Calculations on CuMg$_{3}$O$_{4}$ in Cm with MACE-MPA-0 (machine-learned potential) (remark: without LO-TO splitting) yield a top zone-centre optical mode of 556 cm⁻¹.
With r²SCAN+rVV10, we obtain for CdCl2-type Cl$_{2}$Ni in R$\bar{3}$m (-1% biaxial strain in the (0001) plane) a maximum site-projected spin moment of 1.558 μB, an energy difference ΔE with respect to the unstrained lattice of 1.916 meV per atom and a half-trace of the in-plane stress tensor (compression negative) of -1.351 GPa. In the lab, unstrained Cl2Ni (R-3m) shows an ordered moment of 2.11 μB (for Ni).
Calculations on HfO$_{3}$Sr in R3m (at 20 GPa) with DFT-PBEsol (remark: doubtful) yield a mean nearest-neighbour (NN) spacing of 2.153 Å, a shortest Sr–neighbor distance in the first coordination shell of 2.809 Å and a first-shell Sr bond distance (max.) of 2.817 Å.
With HSE06@PBE, we obtain for cubic BaF$_{2}$ a computed bandgap energy of 8.72 eV. Experimentally, BaF2 (Fm-3m) has a band gap of 10.6 eV.
Calculations on O$_{6}$Sr$_{2}$TiZr in I4/m (+0.75% biaxial strain in the (100) plane) with PET-MAD-S 1.6 (machine-learned potential) yield an atomic volume of 13.0 Å^3/atom.
With DFT-PBEsol, we obtain for Al$_{3}$N$_{4}$Sc in P3m1 (at 4 GPa) an atomic volume of 11.1 Å^3/atom.
With DFT-PBEsol, we obtain for Cl$_{6}$CsKSn in P4$_{2}$/mmc a volumetric mass density of 3.200 g/cc, a mean nearest-neighbour (NN) spacing of 2.698 Å, a lattice parameter a of 7.189 Å and a c-axis lattice parameter of 10.11 Å.
Calculations on SiTi in Cmmm (-2.4% uniaxial strain along [001]) with PBE+rVV10L yield a softest optical mode frequency at q = 0 (negative if unstable) of 137.1 cm⁻¹.
With DFT-PBE, we obtain for BaTe$_{6}$Zr in Amm2 (-1.5% biaxial strain in the (001) plane) a density of states within about 0.2 eV of the Fermi energy of 0.364 states/eV per atom.
With HSE06@PBE, we obtain for B6P in R-3m (+2% biaxial strain in the (10-10) plane) a computed bandgap energy of 3.17 eV. Measurements on unstrained B6P (R-3m) find a band gap of 3.3 eV (300 K, indirect).
Calculations on C$_{5}$MoTa$_{4}$ in C2/m with DFT-PBEsol yield a formation energy of -0.53 eV/atom.
Calculations on AlGa$_{2}$P$_{4}$Y in Pm with DFT-PBEsol yield a formation energy of -0.50 eV/atom.